Computed values

Compound & Space group & System & Method & Remark & Result & experimental value \\
\hline
PbHgO2 & Pmma & - & PBE+D3 & - & electronic DOS in a window of about ±0.2 eV centered on the Fermi energy 0.228 states/eV per atom & - \\
TaBaO$_{3}$ & Pm$\bar{3}$m & - & DFT-PBEsol & - & electronic DOS in a window of about ±0.2 eV centered on the Fermi energy 0.223 states/eV per atom & - \\
Mo$_{2}$TaB$_{6}$ & P6/mmm & +1.5% shear strain between [11-20] and [1-100] & DFT-PBEsol & - & electronic DOS in a window of about ±0.2 eV centered on the Fermi energy 0.483 states/eV per atom; shear stress component 3.132 GPa & - \\
Ta2SiS2 & R-3m & - & PBE+D3(BJ) & - & electronic DOS in a window of about ±0.2 eV centered on the Fermi energy 0.345 states/eV per atom & - \\
Zn2Mn3O5 & I4/mmm & - & DFT-PBEsol & - & electronic DOS in a window of about ±0.2 eV centered on the Fermi energy 0.294 states/eV per atom; electron spin polarization in an energy window around E$_{F}$ 19.56 %; largest atomic spin magnetic moment 4.259 μ_B & - \\
CdI2-type palladium ditelluride & - & at 1 GPa & DFT (LDA) & - & electronic DOS in a window of about ±0.2 eV centered on the Fermi energy 0.494 states/eV per atom & - \\
NbTiSr$_{2}$O$_{6}$ & P4/mmm & on the lattice of Sr2HfNbO6 & DFT-r2SCAN & - & electronic DOS in a window of about ±0.2 eV centered on the Fermi energy 0.233 states/eV per atom & - \\
Bi$_{2}$Ag$_{4}$Na & R$\bar{3}$m & - & PBE+SOC & - & electronic DOS in a window of about ±0.2 eV centered on the Fermi energy 0.288 states/eV per atom & - \\
K$_{5}$NBr$_{2}$ & P4/mmm & - & r2SCAN+rVV10 & doubtful & electronic DOS in a window of about ±0.2 eV centered on the Fermi energy 0.162 states/eV per atom & - \\
silver & - & - & DFT-PBE & - & electronic DOS in a window of about ±0.2 eV centered on the Fermi energy 0.274 states/eV per atom; avg. Fermi velocity v$_{F}$ 13.95 10⁵ m/s; Voigt–Reuss–Hill shear modulus 27.54 GPa; VRH Young's modulus 75.04 GPa; elastic stiffness c11 110.7 GPa; elastic stiffness c12 80.99 GPa & shear modulus = 29.5 GPa, Young's modulus = 75 GPa (fcc), C11 = 124 GPa (fcc, 298 K), C12 = 90 GPa (fcc, single crystal) \\
HfPt5 & F-43m & - & DFT-PBE & - & electronic DOS in a window of about ±0.2 eV centered on the Fermi energy 0.556 states/eV per atom & - \\
InBP$_{2}$ & P3m1 & - & DFT-PBE & - & electronic DOS in a window of about ±0.2 eV centered on the Fermi energy 0.106 states/eV per atom & - \\
RuTiSr$_{2}$O$_{6}$ & I4/m & +0.8% biaxial strain in the (001) plane & LAK & - & electronic DOS in a window of about ±0.2 eV centered on the Fermi energy 0.214 states/eV per atom; electron spin polarization in an energy window around E$_{F}$ -100 %; largest atomic spin magnetic moment 1.489 μ_B & - \\
potassium hexachlorotungstate(IV) & Fm$\bar{3}$m & +1% biaxial strain in the (001) plane & DFT-PBEsol & - & electronic DOS in a window of about ±0.2 eV centered on the Fermi energy 1.122 states/eV per atom & - \\
SrIn2 & P63/mmc & -1% uniaxial strain along [1-100] & PW91 & - & electronic DOS in a window of about ±0.2 eV centered on the Fermi energy 0.167 states/eV per atom & - \\
SnCuO$_{2}$ & P4mm & - & DFT (LDA) & - & electronic DOS in a window of about ±0.2 eV centered on the Fermi energy 0.410 states/eV per atom; avg. Fermi velocity v$_{F}$ 3.411 10⁵ m/s & - \\
SnAg$_{2}$MgSe$_{4}$ & C2/m & - & PW91 & - & electronic DOS in a window of about ±0.2 eV centered on the Fermi energy 0.348 states/eV per atom & - \\
Al$_{2}$CoCu & Fm$\bar{3}$m & - & DFT (LDA) & - & electronic DOS in a window of about ±0.2 eV centered on the Fermi energy 0.507 states/eV per atom; avg. Fermi velocity v$_{F}$ 5.657 10⁵ m/s & - \\
In6GeS & P-6m2 & at 2 GPa & rSCAN & - & electronic DOS in a window of about ±0.2 eV centered on the Fermi energy 0.389 states/eV per atom & - \\
Ru$_{4}$NbTaTi$_{2}$ & P4/mmm & +2% biaxial strain in the (001) plane & DFT-PBE & - & electronic DOS in a window of about ±0.2 eV centered on the Fermi energy 0.862 states/eV per atom & - \\
Cr2MoN3 & Immm & - & DFT (LDA) & - & electronic DOS in a window of about ±0.2 eV centered on the Fermi energy 0.627 states/eV per atom; electron spin polarization in an energy window around E$_{F}$ 23.96 %; largest atomic spin magnetic moment 1.764 μ_B & - \\
LuAuSn & F-43m & -1.6% uniaxial strain along [001] & DFT-PBE & - & electronic DOS in a window of about ±0.2 eV centered on the Fermi energy 0.079 states/eV per atom; E$_{strain}$ 1.821 meV per atom; uniaxial stress (+ tensile, − compressive) -1.506 GPa & - \\
GaInNAs & P3m1 & +2.4% biaxial strain in the (0001) plane, other dimensions held & DFT-PBEsol & - & electronic DOS in a window of about ±0.2 eV centered on the Fermi energy 0.309 states/eV per atom; avg. Fermi velocity v$_{F}$ 4.043 10⁵ m/s; average in-plane normal stress (+ tensile, − compressive) 2.938 GPa & - \\
Pt$_{6}$FeMn & P4/mmm & - & DFT-PBEsol & doubtful & electronic DOS in a window of about ±0.2 eV centered on the Fermi energy 0.823 states/eV per atom & - \\
WHfC$_{2}$ & P4/mmm & - & DFT-PBE & - & electronic DOS in a window of about ±0.2 eV centered on the Fermi energy 0.360 states/eV per atom; avg. Fermi velocity v$_{F}$ 7.581 10⁵ m/s; Voigt–Reuss–Hill shear modulus 198.9 GPa; VRH Young's modulus 487.9 GPa; elastic stiffness c11 531.2 GPa; elastic stiffness c12 236.7 GPa & - \\
RuHgP$_{2}$ & R3m & at 6 GPa & LAK & - & electronic DOS in a window of about ±0.2 eV centered on the Fermi energy 0.717 states/eV per atom; avg. Fermi velocity v$_{F}$ 4.046 10⁵ m/s & - \\
copper & - & - & LAK & - & electronic DOS in a window of about ±0.2 eV centered on the Fermi energy 0.290 states/eV per atom; avg. Fermi velocity v$_{F}$ 11.46 10⁵ m/s & - \\
Nb$_{2}$SnBaO$_{6}$ & P4/mmm & - & DFT-PBE & - & electronic DOS in a window of about ±0.2 eV centered on the Fermi energy 0.304 states/eV per atom & - \\
TiZrS$_{4}$ & R$\bar{3}$m & - & optB88-vdW & - & electronic DOS in a window of about ±0.2 eV centered on the Fermi energy 0.428 states/eV per atom & - \\
SnVSe$_{2}$S$_{2}$ & P3m1 & - & DFT (LDA) & - & electronic DOS in a window of about ±0.2 eV centered on the Fermi energy 0.397 states/eV per atom; electron spin polarization in an energy window around E$_{F}$ 66.22 %; largest atomic spin magnetic moment 1.020 μ_B & - \\
AgSb2GaSe5 & P3m1 & - & optB88-vdW & - & electronic DOS in a window of about ±0.2 eV centered on the Fermi energy 0.238 states/eV per atom & - \\
Ni$_{2}$GeSi & P2$_{1}$/m & - & revTPSS & - & electronic DOS in a window of about ±0.2 eV centered on the Fermi energy 0.311 states/eV per atom & - \\